formula	space group	case	functional	remark	result	lab value
GaBAs<sub>2</sub>	#160	-	PBEsol	-	calculated smallest direct gap 0.342 eV	-
K<sub>4</sub>ZnAs<sub>2</sub>	#166	under an applied pressure of 0.5 GPa	r2SCAN	-	mean electron effective mass 0.27 m_e	-
TiRhCoAl	P4mm	-	LDA	-	density of states within about 0.2 eV of the Fermi level 0.632 states/eV per atom; mean Fermi velocity 2.703 10⁵ m/s	-
RhCuAl<sub>2</sub>	#123	-	PBEsol	-	elastic constant C13 142.6 GPa; elastic constant C33 204.8 GPa; elastic constant C44 111.2 GPa; Poisson's ratio (Hill average) 0.308; longitudinal speed of sound in a polycrystal 6.136 km/s; transverse speed of sound in a polycrystal 3.232 km/s	-
NaIn	Fd-3m	-1.2% biaxial strain in the (001) plane	MACE-MPA-0 (machine-learned potential)	-	energy relative to the unstrained cell 0.405 meV/atom; mean in-plane stress, positive in tension -0.206 GPa	-
NaCl-type NaBr	-	-	WC	-	mean electron effective mass 0.31 m_e	-
MgZnSSe	#156	under an applied pressure of 6 GPa	PET-MAD-S 1.6+D3(BJ) (machine-learned potential)	-	volume 21 Å³/atom	-
MgCNi3	Pm-3m	at 3 GPa	PBE	-	volume 11 Å³/atom	-
PtCoNiAl<sub>3</sub>	#99	-	PBEsol	-	phonon-limited resistivity at 300 K 11 μΩ cm	-
ε-ZrH<sub>2</sub>	#139	under an applied pressure of 8 GPa	PBEsol	-	resistivity times mean free path, ρλ (in the basal plane) 19.69 10⁻¹⁶ Ω m²; resistivity times mean free path, ρλ (along c) 18.11 10⁻¹⁶ Ω m²	-
TiGeSi	#43	-	revPBE	-	density of states within about 0.2 eV of the Fermi level 0.369 states/eV per atom	-
B3 AlP	-	biaxially strained by -4.5% in the (001) plane	GW (G0W0 from PBE)	-	calculated smallest direct gap 4.006 eV	unstrained AlP (zincblende, F-43m): smallest direct gap = 3.62 eV (300 K, excitonic gap, photoluminescence)
BaAlGeH	#156	biaxially strained by +1% in the (0001) plane	PBEsol	-	lattice constant a 4.373 Å; lattice constant c 5.062 Å; density 4.714 g/cm³; mean distance to the nearest neighbour 2.159 Å; shortest distance from Ge to its first shell of neighbours 2.560 Å; longest distance from Ge to its first shell of neighbours 2.560 Å	unstrained BaAlGeH (P3m1): a = 4.345 Å (powder diffraction)
Sc3PbSe4	Pm-3m	-	PBE	-	volume 23 Å³/atom	-
TiSe<sub>2</sub>	#60	-	AM05	doubtful: it includes the strain energy of another functional's geometry	formation energy -1.0 eV/atom	-
zinc-blende BP	#216	-	PBEsol	-	volume 12 Å³/atom	volume = 11.68 Å³/atom (diffraction)
cubic BaF<sub>2</sub>	#225	-	PBEsol	-	static dielectric constant 8	static permittivity = 7.33 (cubic, at 2 MHz)
CdP<sub>2</sub>O<sub>6</sub>	#162	-	PBEsol	-	shear modulus (Hill average) 89.82 GPa; Young's modulus (Hill average) 231.0 GPa; elastic constant C11 439.4 GPa; elastic constant C12 151.6 GPa; elastic constant C13 82.94 GPa	-
TiMoC	#160	with the lattice vectors of WMoC	optB88-vdW	-	calculated band gap 0.0 eV	-
rock-salt LiCl	Fm-3m	at 7.5 GPa	PBEsol	-	volume 14 Å³/atom	LiCl (Fm-3m) at ambient pressure: volume = 17.00 Å³/atom (diffraction)
fluorite-type AuIn<sub>2</sub>	-	-	LDA	-	volume 23 Å³/atom	volume = 22.91 Å³/atom (diffraction)
TaVN<sub>2</sub>	#187	-	LDA	-	volume 9 Å³/atom	-
RuNbCN	R3m	-	PET-OMat-S (machine-learned potential)	without LO-TO splitting	highest zone-center phonon frequency 684 cm-1	-
rock-salt LiBr	-	-	PBEsol	-	volume 20 Å³/atom	volume = 20.81 Å³/atom (diffraction)
cubic HgF<sub>2</sub>	-	-	PBEsol	-	mean electron effective mass 0.26 m_e	-
B2AsSb	R3m	-1.5% uniaxial strain along [0001]	LDA	-	calculated smallest direct gap 1.624 eV	-
CaSe	#225	with the lattice vectors of PbSe	GW (G0W0 from PBE)	-	calculated smallest direct gap 4.152 eV	unstrained CaSe (NaCl type, Fm-3m): smallest direct gap = 4.9 eV (single crystal, 2 K, direct gap at X point)
ScGaN2	R-3m	on the lattice of ScInN2	PBEsol	-	hole mass (harmonic mean over directions) 0.589 m_e	-
CsO<sub>3</sub>Cl	#160	-	PBE+D3	-	volume 19 Å³/atom	volume = 19.67 Å³/atom (298 K, diffraction)
AlB2-type YB2	P6/mmm	-	PET-OMAD-S (machine-learned potential)	without LO-TO splitting	highest zone-center phonon frequency 619 cm-1	-
wurtzite GaN	#186	biaxially strained by +0.8% in the (11-20) plane	PET-OMat-S (machine-learned potential)	-	energy relative to the unstrained cell 1.740 meV/atom; mean in-plane stress, positive in tension 2.977 GPa	-
TaWNb<sub>2</sub>	#225	-	PBEsol	-	elastic constant C44 50.10 GPa; Drude plasma energy (mean over directions) 8.695 eV; resistivity times mean free path, ρλ (mean over directions) 4.838 10⁻¹⁶ Ω m²; Poisson's ratio (Hill average) 0.377; longitudinal speed of sound in a polycrystal 4.719 km/s; transverse speed of sound in a polycrystal 2.095 km/s	-